[DFT-HSE06] strontium disulfide (C2/c): calculated smallest direct gap = 2.589 eV
[DFT-PBEsol] La4C3 (I-43d) (remark: doubtful: the gap is so narrow that the bands may be crossed or inverted): calculated smallest direct gap = 0.224 eV
[DFT-HSE06] Al1 Si1 Te3 (C2/m), +1.5% biaxial strain in the (001) plane, other dimensions held: calculated smallest direct gap = 1.810 eV
[DD-RSH-CAM] Ca4H6BrCl (C2/m), +0.75% biaxial strain in the (010) plane: calculated smallest direct gap = 3.568 eV
[r2SCAN0] zincblende indium phosphide (F-43m), -2% biaxial strain in the (110) plane: calculated smallest direct gap = 2.491 eV, energy relative to the unstrained cell = 9.826 meV/atom, mean in-plane stress, positive in tension = -3.046 GPa; vs measured: unstrained InP (F-43m): band gap 1.35 eV (300 K)
[DFT-r2SCAN] cesium hexafluorozirconate (P-3m1), on the lattice of Cs2TiF6: calculated smallest direct gap = 7.659 eV
[DFT-HSE06] ordered Mg0.75Hg0.25Se (P-43m), +1.6% biaxial strain in the (111) plane: calculated smallest direct gap = 2.134 eV
[DFT-HSE06] Cs1 F6 Ge1 Li1 (P312): calculated smallest direct gap = 8.553 eV
[evGW0@r2SCAN] Al2 Ga2 N5 Sc1 (R3m), -0.5% biaxial strain in the (0001) plane: calculated smallest direct gap = 3.986 eV
[DFT-HSE06] Cd1 Mg1 O6 Pt2 (R3), on the lattice of MgZnPt2O6: calculated smallest direct gap = 2.636 eV
[optB88-vdW] Ga2Al3P3As2 (R3m), -1% biaxial strain in the (0001) plane: calculated smallest direct gap = 1.527 eV
[DFT-r2SCAN] B4P2AsSb (R3m): calculated smallest direct gap = 1.788 eV
[HSE12s] LT-TiPtGe, at 5 GPa: calculated smallest direct gap = 2.656 eV
[GW (G₀W₀@HSE06)] MgAl2TiO6 (R3), -1.2% uniaxial strain along [0001]: calculated smallest direct gap = 6.502 eV
[DFT-PBEsol] Br4 Fr1 Rb3 (Cmmm): calculated smallest direct gap = 4.042 eV
[optB88-vdW] scheelite lutetium orthovanadate, -1.2% biaxial strain in the (110) plane: calculated smallest direct gap = 2.509 eV; vs measured: unstrained LuVO4 (I41/amd): band gap 3.76 eV (optical absorption)